DFT results

SevenNet-0+D3(BJ) (machine-learned potential) run on Ba3ZrHf2O9 (space group P-3m1, no. 164) finished: elastic stiffness c44 = 104.7 GPa
MACE-MPA-0 (machine-learned potential) run on Zr2Fe2AsI (space group R3m, no. 160) finished: elastic stiffness c44 = 63.66 GPa
PET-OMAD-S (machine-learned potential) run on In3GaAs2Sb2 (space group P-4m2, no. 115) finished: elastic stiffness c44 = 31.57 GPa
GFN1-xTB (tight binding) run on Pb4HgSe5 (space group I4/mmm) finished: elastic stiffness c44 = 13.65 GPa, Poisson's ratio from the Hill-averaged bulk and shear moduli = 0.300
DFT (LDA) run on Ti2ZrS6 (space group P-3m1, no. 164) finished: elastic stiffness c44 = 19.84 GPa, Poisson's ratio from the Hill-averaged bulk and shear moduli = 0.205
PET-OMAD-S (machine-learned potential) run on InB2Sb3 (space group P3m1, no. 156) finished: elastic stiffness c44 = 6.87 GPa
GFN1-xTB (tight binding) run on Al4PAs3 (space group I-42m, no. 121) finished: elastic stiffness c44 = 41.78 GPa, Poisson's ratio from the Hill-averaged bulk and shear moduli = 0.305, Vickers hardness (empirical model) = 4.637 GPa, polycrystalline longitudinal elastic wave velocity vl = 5.587 km s⁻¹, speed of sound (shear waves, polycrystal) = 2.961 km s⁻¹, Debye temperature from elastic wave velocities = 354.0 K
PET-MAD-S 1.6+D3(BJ) (machine-learned potential) run on Sb2STe2 (space group P3m1) finished: elastic stiffness c44 = 21.48 GPa, Poisson's ratio from the Hill-averaged bulk and shear moduli = 0.252
SevenNet-0 (machine-learned potential) run on BaAlGaO3H2 (space group P-62c, no. 190) finished: elastic stiffness c44 = 46.37 GPa, Poisson's ratio from the Hill-averaged bulk and shear moduli = 0.319, polycrystalline longitudinal elastic wave velocity vl = 5.200 km s⁻¹, speed of sound (shear waves, polycrystal) = 2.683 km s⁻¹, Debye temperature from elastic wave velocities = 376.8 K
SevenNet-0 (machine-learned potential) run on TaSiC2 (space group P3m1, no. 156) finished: elastic stiffness c44 = 57.17 GPa, Poisson's ratio from the Hill-averaged bulk and shear moduli = 0.349, polycrystalline longitudinal elastic wave velocity vl = 6.073 km s⁻¹, speed of sound (shear waves, polycrystal) = 2.924 km s⁻¹, Debye temperature from elastic wave velocities = 425.4 K
MS2 run on titanium nitride finished: elastic stiffness c44 = 169.2 GPa, Poisson's ratio from the Hill-averaged bulk and shear moduli = 0.229, polycrystalline longitudinal elastic wave velocity vl = 10.35 km s⁻¹, speed of sound (shear waves, polycrystal) = 6.133 km s⁻¹, Debye temperature from elastic wave velocities = 955.3 K; vs measured: C44 = 163 GPa (cubic), Poisson's ratio = 0.25, longitudinal speed of sound = 9.4 km/s (Brillouin scattering), transverse speed of sound = 5.72 km/s (Brillouin scattering), Debye temperature = 636 K (B1, calorimetric, computed per mole of metal atoms, not per mole of all atoms, low-temperature specific heat)
vdW-DF-cx run on LiMgAuSn (space group F-43m) finished: elastic stiffness c44 = 42.05 GPa, Poisson's ratio from the Hill-averaged bulk and shear moduli = 0.378
DFT (LDA) run on indium nitride finished: elastic stiffness c44 = 49.48 GPa, Poisson's ratio from the Hill-averaged bulk and shear moduli = 0.327, Vickers hardness (empirical model) = 8.528 GPa, polycrystalline longitudinal elastic wave velocity vl = 5.600 km s⁻¹, speed of sound (shear waves, polycrystal) = 2.840 km s⁻¹, Debye temperature from elastic wave velocities = 381.9 K; vs measured: Vickers hardness = 11.2 GPa, Debye temperature = 660 K (wurtzite, calorimetric, calorimetry); InN (P63mc): C44 = 55 GPa (film, grazing-incidence inelastic x-ray scattering)
Stillinger-Weber (force field) run on Zn5S4Se (space group R3m, no. 160) finished: elastic stiffness c44 = 25.32 GPa
non-SCC DFTB (tight binding) run on 8H-SiC (space group P63mc), started as P63mc finished: elastic stiffness c44 = 168.5 GPa, Poisson's ratio from the Hill-averaged bulk and shear moduli = 0.141, Vickers hardness (empirical model) = 28.14 GPa, polycrystalline longitudinal elastic wave velocity vl = 11.89 km s⁻¹, speed of sound (shear waves, polycrystal) = 7.682 km s⁻¹, Debye temperature from elastic wave velocities = 1145 K; vs measured: SiC (3C, F-43m): Debye temperature = 1200 K; SiC (phase not stated): Poisson's ratio = 0.16 (ceramic, hot pressed), Knoop hardness = 2400 kgf/mm², or 23.54 GPa, longitudinal speed of sound = 11.94 km/s (typical polycrystalline ceramic, density 3.16 g/cm3), transverse speed of sound = 7.54 km/s (ceramic, armour-grade tile, density 3.152 g/cm3, ultrasonic)
PET-OMat-S (machine-learned potential) run on Ba2LaAl3O9 (space group P-3m1) finished: elastic stiffness c44 = 61.29 GPa, Poisson's ratio from the Hill-averaged bulk and shear moduli = 0.298, polycrystalline longitudinal elastic wave velocity vl = 6.524 km s⁻¹, speed of sound (shear waves, polycrystal) = 3.498 km s⁻¹, Debye temperature from elastic wave velocities = 509.0 K
PBE+D3(BJ) run on InAlAsSb (space group P3m1) finished: elastic stiffness c44 = 20.99 GPa, Poisson's ratio from the Hill-averaged bulk and shear moduli = 0.287, Vickers hardness (empirical model) = 4.015 GPa, polycrystalline longitudinal elastic wave velocity vl = 4.281 km s⁻¹, speed of sound (shear waves, polycrystal) = 2.341 km s⁻¹, Debye temperature from elastic wave velocities = 253.1 K
PET-OMat-S (machine-learned potential) run on AgCu2Br3 (space group I-4m2, no. 119) finished: elastic stiffness c44 = 11.53 GPa
PET-MAD-S 1.6 (machine-learned potential) run on Cd3F2Br4 (space group I4/mmm, no. 139) finished: elastic stiffness c44 = 1.69 GPa
DFT (LDA) run on rock-salt LaTe (space group Fm-3m) finished: elastic stiffness c44 = 7.04 GPa, Poisson's ratio from the Hill-averaged bulk and shear moduli = 0.343
non-SCC DFTB (tight binding) run on β-silicon nitride (space group P63/m, no. 176), starting from the P63 structure finished: elastic stiffness c44 = 87.17 GPa, ΔE (vs. P63/m phase) = 0.00 meV atom⁻¹; vs measured: C44 = 108 GPa (β, single crystal)
DFT-PBEsol run on ruthenium (space group Fm-3m, no. 225) finished: elastic stiffness c44 = 263.7 GPa, Poisson's ratio from the Hill-averaged bulk and shear moduli = 0.253, polycrystalline longitudinal elastic wave velocity vl = 6.943 km s⁻¹, speed of sound (shear waves, polycrystal) = 3.994 km s⁻¹, Debye temperature from elastic wave velocities = 556.3 K; vs measured: Ru (P63/mmc): longitudinal speed of sound = 6.75 km/s (single crystal); Ru (hcp, P63/mmc): Poisson's ratio = 0.25 (298 K, annealed), transverse speed of sound = 3740 m/s; Ru (hexagonal, P63/mmc): Debye temperature = 600 K
MACE-MPA-0 (machine-learned potential) run on potassium arsenite (space group R-3m, no. 166) finished: elastic stiffness c44 = 37.44 GPa, Poisson's ratio from the Hill-averaged bulk and shear moduli = 0.260, polycrystalline longitudinal elastic wave velocity vl = 5.827 km s⁻¹, speed of sound (shear waves, polycrystal) = 3.320 km s⁻¹, Debye temperature from elastic wave velocities = 448.5 K
rSCAN run on LaZn (space group Pm-3m) finished: elastic stiffness c44 = 36.65 GPa, Poisson's ratio from the Hill-averaged bulk and shear moduli = 0.266, polycrystalline longitudinal elastic wave velocity vl = 3.639 km s⁻¹, speed of sound (shear waves, polycrystal) = 2.055 km s⁻¹, Debye temperature from elastic wave velocities = 228.4 K